Task: estimate the PW91 result for Pd6FeMn [Fm-3m].
Answer: electronic DOS in a window of about ±0.2 eV centered on the Fermi energy 0.866 states/eV per atom, spin polarization around the Fermi energy -25.39 % and largest atomic spin magnetic moment 3.851 Bohr magnetons

Q: What does PBE+U give for Cu2InGaO4 [P-3m1]?
A: The average volume per atom is 12.8 A^3/atom.

Task: estimate the MACE-MPA-0 (machine-learned potential) result for SnSi6C7 [R3m].
Answer: average volume per atom 11.3 A^3/atom

Task: estimate the r²SCAN result for MgCdSSe [P3m1].
Answer: directionally averaged hole effective mass (harmonic mean) 0.464 mₑ

Task: estimate the SevenNet-0 (machine-learned potential) result for PdNa2C2 [P-3m1] (under 10 GPa pressure).
Answer: average volume per atom 15.1 A^3/atom

Task: estimate the GGA-PBE result for CdZnO2 [P3m1] (+1% biaxial strain in the (0001) plane).
Answer: lowest optical phonon frequency at Γ (imaginary shown as negative) 68.98 1/cm

Q: What does vdW-DF-cx give for hexagonal BN (uniaxial strain ε = +2% along [1-100])?
A: The calculated smallest valence-to-conduction band gap at the same k-point is 3.140 eV.
Experiment gives BN (hexagonal (layered), P63/mmc) a smallest direct gap of 6.42 eV (film, 300 K, photocurrent excitation spectroscopy).

Task: estimate the PET-OMat-S (machine-learned potential) result for AlInZnO4 [Imma] (uniaxial strain ε = -3% along [010]).
Answer: average volume per atom 11.3 A^3/atom

Q: What does PW91 give for IrRu [P4/mmm]?
A: The E_form is -0.03 eV/atom.

Q: What does GGA-PBE give for TiHfGaCuO6 [R3]?
A: The average volume per atom is 11.0 A^3/atom.

Task: estimate the r²SCAN result for AlInN2 [R3m] (using the InGaN2 cell parameters) (remark: without LO-TO splitting).
Answer: top zone-centre optical mode 695 1/cm

Task: estimate the MACE-MPA-0 (machine-learned potential) result for PbAg2GeSe4 [Ama2].
Answer: E_form -0.29 eV/atom